| Formula | Space group | Case | Functional | Remark | Result | expt. |
|---|---|---|---|---|---|---|
| CsCl-type MgPd | - | - | PBEsol | doubtful | mean magnitude of the group velocity on the Fermi surface 6.438 10⁵ m/s | - |
| intermetallic Ti2MoRu | P4/mmm, tetragonal | - | PBEsol | - | ⟨ρλ⟩ (orientational average) 6.782 10⁻¹⁶ Ω m²; product of resistivity and electron mean free path in the ab plane 6.238 10⁻¹⁶ Ω m²; ρ0λ along c 8.214 10⁻¹⁶ Ω m²; νH 0.326; polycrystalline P-wave velocity 6.205 km s⁻¹; transverse elastic wave velocity in the polycrystal 3.153 km s⁻¹ | - |
| rock-salt PbTe | Fm-3m | - | PBEsol | without LO-TO splitting | top zone-centre optical mode 45 cm^-1 | highest zone-centre phonon 31.7 cm⁻¹ (a transverse optical mode, at 300 K) |
| Al4PN3 | R3m | - | PET-OMat-S (machine-learned potential) | - | elastic modulus C44 69.14 GPa; νH 0.264; hardness (Vickers, empirical estimate) 11.89 GPa; polycrystalline P-wave velocity 9.080 km s⁻¹; transverse elastic wave velocity in the polycrystal 5.143 km s⁻¹; Debye temperature derived from elastic moduli 731.4 K | - |
| Cu2O | Pn-3m | +1% biaxial strain in the (001) plane | PBEsol | - | computed VBM–CBM gap 0.50 eV | unstrained Cu2O (Pn-3m): band gap 2.0 eV (bulk) |
| MgCdSe2 (magnesium cadmium selenide) | R-3m, rhombohedral | - | LDA | - | volume per atom 20.6 Å^3/atom | - |
| α-LiAlO2 | R-3m | - | PBE0@PBE | - | computed smallest direct gap 9.146 eV | - |
| Al | Fm-3m | -1% biaxial strain in the (110) plane | MEAM (force field) | - | elastic strain energy 1.252 meV per atom; average in-plane stress (tensile positive) -1.218 GPa | - |
| delafossite InAgO2 | R-3m, rhombohedral | (0001) plane strained biaxially by +3% | PBEsol | - | elastic modulus C33 281.4 GPa; elastic modulus C44 13.09 GPa; elastic strain energy 13.97 meV per atom; average in-plane stress (tensile positive) 5.236 GPa; νH 0.369; polycrystalline P-wave velocity 4.609 km s⁻¹ | - |
| wurtzite BN | - | +4.5% shear deformation between [1-100] and [0001] | PBEsol | - | polycrystalline P-wave velocity 16.06 km s⁻¹; transverse elastic wave velocity in the polycrystal 10.54 km s⁻¹; Debye temperature derived from elastic moduli 1904 K | unstrained BN (wurtzite, P63mc): longitudinal speed of sound 16000 m/s (orientational average, inelastic X-ray scattering), transverse speed of sound 11450 m/s (orientational average, inelastic X-ray scattering), Debye temperature 1400 K (300 K) |
| RhRu | P3m1 | - | LDA | - | computed VBM–CBM gap 0.00 eV | - |
| rhombohedral perovskite AlLaO3 | - | (0001) plane strained biaxially by +1% | PET-OMat-S (machine-learned potential) | - | volume per atom 11.3 Å^3/atom | unstrained AlLaO3 (R-3c): volume 11.05 Å³/atom (diffraction) |
| Na3Y2LuS6 (sodium yttrium lutetium sulfide) | C2/m, monoclinic | - | HSE06@PBE | - | computed VBM–CBM gap 3.32 eV | - |
| WC-type NbN | P-6m2 | +1% biaxial strain in the (11-20) plane | PBEsol | - | frequency of the lowest Γ-point optical mode (negative values denote imaginary frequencies) 509.0 cm^-1 | - |
| Cs4H3F | Pm-3m, cubic | - | PBEsol | - | mass density 3.963 g/cm3; ⟨dNN⟩ 3.072 Å; lattice parameter along the a axis 6.145 Å; mean bond length at the F site for 6-fold coordination 3.072 Å; mean bond length at the H site for 6-fold coordination 3.072 Å | - |
| HfTaC (hafnium tantalum carbide) | R3m, rhombohedral | - | PET-OMAD-S (machine-learned potential) | - | Hill shear modulus 38.10 GPa; E_VRH 106.2 GPa; elastic modulus C11 292.3 GPa; elastic modulus C12 118.1 GPa; elastic modulus C13 98.26 GPa; elastic modulus C33 294.0 GPa | - |